Simulation summary

## Mg2GeSiN4 in Pmn2_1, (120) facet
r2SCAN meta-GGA results
surface energy σ: 1.7 J m-2

## Ta3B4 in Immm
r2SCAN meta-GGA results
net spin moment: 0.0 Bohr magnetons per atom

## W3Cr in Fm-3m
r2SCAN meta-GGA results
shear modulus: 150 GPa
Young's modulus (Y): 384 GPa

## Ta3B2 in P4/mbm
DFT (PBEsol) results
mass per unit volume: 15.14 g/cc
E_hull (compound itself excluded from the hull): -23 meV atom⁻¹
density of states at the Fermi level: 0.26 per eV per atom
lab value: density 15 g/cm³ (X-ray)

## Sr2OTe in P4/nmm
r2SCAN meta-GGA results
heat of formation: -2.5 eV atom⁻¹

## double perovskite Ba2CaTeO6
HSE06 hybrid DFT results
computed band gap: 5.3 eV

## Sc2Zn3Si in Pmc2_1
r2SCAN meta-GGA results
shear modulus: 71 GPa
Young's modulus (Y): 171 GPa

## K2S3 in Cmc21
r2SCAN+rVV10 results
mass per unit volume: 2.20 g/cc
E_hull (compound itself excluded from the hull): -35 meV atom⁻¹
atomisation energy per atom: 3.19 eV atom⁻¹
lab value: density 2.12 g/cm³ (directly measured, not X-ray density)

## Cu2SnS3 in Cc, (13-1) facet
r2SCAN meta-GGA results
surface energy σ: 0.4 J m-2

## alpha-Li3AlH6
r2SCAN meta-GGA results
mass per unit volume: 1.03 g/cc
E_hull (compound itself excluded from the hull): -16 meV atom⁻¹
atomisation energy per atom: 2.57 eV atom⁻¹
lab value: density 1.02 g/cm³

## Hf15TiO32 in Cm
r2SCAN meta-GGA results
volume: 10 A^3/atom

## Na2ZnSiO4 in Pc
r2SCAN meta-GGA results
hole polaron level above the VBM: 1.60 eV
self-trapping energy E_ST of a hole: 0.56 eV

## CrTiNbO6 in P4_2nm
r2SCAN+U+rVV10 results
volume: 11 A^3/atom

## BaAs2O6 in C2/c
r2SCAN meta-GGA results
mass per unit volume: 4.95 g/cc
E_hull (compound itself excluded from the hull): 14 meV atom⁻¹
atomisation energy per atom: 4.63 eV atom⁻¹

## Ni5Ir3 in Cmmm, v_Ir^{0}
r2SCAN meta-GGA results
ΔM_tot per vacancy: 6.83 μB

## NdIr2Si2 in P4/nmm
r2SCAN meta-GGA results
heat of formation: -1.1 eV atom⁻¹

## In7V8WO28 in C2
r2SCAN+U results
net spin moment: 0.2 Bohr magnetons per atom

## SrCaCrNbO6 in Pc, (001) facet
DFT (PBEsol) results
surface energy σ: 1.3 J m-2

## Ba16O15S in Im-3m
DFT (PBEsol) results
shear modulus: 36 GPa
Young's modulus (Y): 92 GPa

## beta-Al2Te3 in P21/c
r2SCAN+rVV10 results
volume: 33 A^3/atom

## Cu2CdSiTeS3 in Cm
HSE06 hybrid DFT results
net spin moment: 0.0 Bohr magnetons per atom

## inverse perovskite Sr3SbN
r2SCAN meta-GGA results
mass per unit volume: 4.75 g/cc
E_hull (compound itself excluded from the hull): -99 meV atom⁻¹
atomisation energy per atom: 3.68 eV atom⁻¹

## MgScAlO4 in P2_1/m
r2SCAN meta-GGA results
heat of formation: -3.4 eV atom⁻¹

## Ba3SrSb2O9 in P63/m
an estimate of Ce³⁺'s light (r2SCAN+U ΔSCF and a learned potential's force constants) results
estimated Ce³⁺ Stokes shift: 0.36 eV
estimated FWHM of each of the two Ce³⁺ emission bands at room temperature: 266 meV

## TiNbGa in P6_3/mmc
r2SCAN meta-GGA results
mass per unit volume: 7.17 g/cc
E_hull (compound itself excluded from the hull): -35 meV atom⁻¹
atomisation energy per atom: 5.12 eV atom⁻¹
density of states at the Fermi level: 0.40 per eV per atom

## CsCl-type ScIr
r2SCAN+rVV10 results
volume: 16 A^3/atom
lab value: volume 16.48 Å³/atom (diffraction)

## CaMgSiO4 olivine
HSE06 hybrid DFT results
net spin moment: 0.0 Bohr magnetons per atom

## GdCrO3 in Pnma
r2SCAN+U results
bulk elastic modulus: 203 GPa

## BaLaO in P4/nmm, NM calculation
r2SCAN meta-GGA results
heat of formation: -2.0 eV atom⁻¹

## alpha-Gd2Si2O7
r2SCAN meta-GGA results
mass per unit volume: 5.91 g/cc
E_hull (compound itself excluded from the hull): -24 meV atom⁻¹
atomisation energy per atom: 6.83 eV atom⁻¹
lab value: density 6 g/cm³ (triclinic)

## Rb2CeMnO4 in P2/m, (111) facet
r2SCAN+U results
E_ads(H) on an anion: -0.30 eV

## AgSbS in Pnma
r2SCAN meta-GGA results
mass per unit volume: 5.34 g/cc
E_hull (compound itself excluded from the hull): 39 meV atom⁻¹
atomisation energy per atom: 2.93 eV atom⁻¹